{"compound": "Hf5Co3", "space_group": "P4/mmm", "method": "r2SCAN meta-GGA", "remark": "without LO-TO splitting", "maximum zone-center phonon frequency (no LO-TO splitting) [cm-1]": 191}
{"compound": "Rb2CdF2I2", "space_group": "I4/mmm", "method": "r2SCAN meta-GGA", "formation energy per atom [eV per atom]": -2.10}
{"compound": "Sc2SbS", "space_group": "C2/m", "method": "PET-MAD-S 1.6 (machine-learned potential)", "maximum zone-centre phonon frequency ω_max of the modelled cell [cm-1]": 279.5}
{"compound": "Ir3Au", "space_group": "R-3m", "method": "WC", "electronic density of states near the Fermi level (within about 0.2 eV) [states/eV per atom]": 0.905, "average electron speed at the Fermi level [10⁵ m/s]": 5.314}
{"compound": "CsCl-type CoGa", "method": "DFT (PBEsol)", "formation energy per atom [eV per atom]": -0.31, "experiment": "formation enthalpy = -71 kJ/mol (B2)"}
{"compound": "Sn2Ge2SSe3", "space_group": "Pm", "method": "rVV10", "incompressibility [GPa]": 29}
{"compound": "SrPtAs", "space_group": "P63/mmc", "method": "HSE06 hybrid DFT", "average volume per atom [Å3/atom]": 23.7}
{"compound": "PbGe3O8", "space_group": "P2/m", "method": "PET-MAD-S 1.6 (machine-learned potential)", "minimum optical phonon frequency ω_min at the Γ point (imaginary modes negative) [cm-1]": 107.5, "directionally averaged lattice thermal conductivity κL at 300 K [W m⁻¹ K⁻¹]": 14.51, "isotropic average of the lattice thermal conductivity tensor at 300 K in the absence of isotopic disorder [W m⁻¹ K⁻¹]": 14.71}
{"compound": "Al3AsSb2", "space_group": "I-4m2", "method": "r2SCAN meta-GGA", "electron effective mass m* [m_e]": 0.18}
{"compound": "ScZrTi2Bi2", "space_group": "I4mm", "method": "DFT-LDA", "formation energy per atom [eV per atom]": -0.46}
{"compound": "Zr3MnO", "space_group": "Pm-3m", "method": "PBEsol+U", "remark": "doubtful", "average volume per atom [Å3/atom]": 17.4}
{"compound": "magnesium orthogermanate", "space_group": "Fd-3m", "method": "HSE06+BSE", "refractive index at 589 nm including excitonic effects": 1.857, "experiment": "refractive index = 1.769 (powder, at 589 nm, grain immersion in white light)"}
{"compound": "SrZrAu2Zn2", "space_group": "P-3m1", "method": "DFT (PBEsol)", "remark": "doubtful", "ħω_p,c [eV]": 2.342, "c-axis resistivity–mean free path product [10⁻¹⁶ Ω m²]": 38.15}
{"compound": "CaPd3B", "space_group": "P4mm", "method": "r²SCAN+rVV10", "average volume per atom [Å3/atom]": 15.4}
{"compound": "HfMoGe", "space_group": "Pnma", "system": "(100) biaxial strain, ε∥ = +4.5%, ε⊥ = 0", "method": "DFT (PBEsol)", "minimum optical phonon frequency ω_min at the Γ point (imaginary modes negative) [cm-1]": 69.75}
{"compound": "K3BO3", "space_group": "P63/m", "method": "DFT (PBEsol)", "elastic tensor component C33 [GPa]": 35.99, "elastic tensor component C44 [GPa]": 7.50, "Poisson's ratio (Voigt–Reuss–Hill average)": 0.326, "aggregate compressional wave velocity VP [km s⁻¹]": 4.145, "isotropic aggregate VS [km s⁻¹]": 2.105, "θD from the mean sound velocity [K]": 246.6}
{"compound": "palladium monosilicide", "space_group": "P4/nmm", "method": "DFT (PBEsol)", "formation energy per atom [eV per atom]": -0.59, "experiment": "PdSi (Pnma): formation enthalpy = -57.7 kJ/mol (298 K)"}
{"compound": "ZrNbMoCu", "space_group": "F-43m", "method": "TM", "electronic density of states near the Fermi level (within about 0.2 eV) [states/eV per atom]": 0.894, "average electron speed at the Fermi level [10⁵ m/s]": 3.715}
{"compound": "Cr4C5", "space_group": "I4/m", "method": "MACE-MPA-0 (machine-learned potential)", "remark": "without LO-TO splitting", "maximum zone-center phonon frequency (no LO-TO splitting) [cm-1]": 496}
{"compound": "ZrNi5", "space_group": "Cmmm", "system": "uniaxial strain ε = +0.8% along [010]", "method": "DFT (PBEsol)", "average volume per atom [Å3/atom]": 11.9}
{"compound": "RbNa2CuO2", "space_group": "I4/mmm", "method": "SevenNet-l3i5 (machine-learned potential)", "average volume per atom [Å3/atom]": 17.9}
{"compound": "La5Ga", "space_group": "Cmmm", "method": "TM", "electronic density of states near the Fermi level (within about 0.2 eV) [states/eV per atom]": 1.290}
{"compound": "MgRh2Al", "space_group": "P4/mmm", "method": "HSE06 hybrid DFT", "electronic density of states near the Fermi level (within about 0.2 eV) [states/eV per atom]": 0.226, "average electron speed at the Fermi level [10⁵ m/s]": 10.14}
{"compound": "MoCu3", "space_group": "Pm-3m", "method": "HSE06 hybrid DFT", "remark": "not the ground state; doubtful", "formation energy per atom [eV per atom]": 0.55}